Crystal & Symmetry & System & Theory & Cell volume per atom [A^3/atom] & measured \\
\hline
In$_{0.246}$Ga$_{0.754}$P & F-43m, No. 216 & random alloy & r2SCAN+rVV10 & 21.3 & - \\
GeTe$_{0.622}$Se$_{0.378}$ & R3m, No. 160 & random alloy & r2SCAN+rVV10 & 25.8 & - \\
Cr$_{1.5}$Nb$_{1.5}$B$_4$ & Immm, No. 71 & random alloy & r2SCAN & 9.5 & - \\
SrMg2Sb2 & P-3m1 & - & r2SCAN+rVV10 & 30.0 & volume = 29.96 Å³/atom (diffraction) \\
Nb$_{1.5}$Cr$_{0.5}$AlC & P6$_3$/mmc, No. 194 & random alloy & r2SCAN & 13.9 & - \\
rhombohedral GeLa$_2$MgO$_6$ & R-3, No. 148 & - & r2SCAN & 11.7 & - \\
tetragonal ordered Cd$_{0.5}$Zn$_{0.5}$Te & P-4m2, No. 115 & - & r2SCAN+rVV10 & 31.2 & - \\
Zr2.625Rh0.375N4 & Pnma & random alloy & r2SCAN & 12.1 & - \\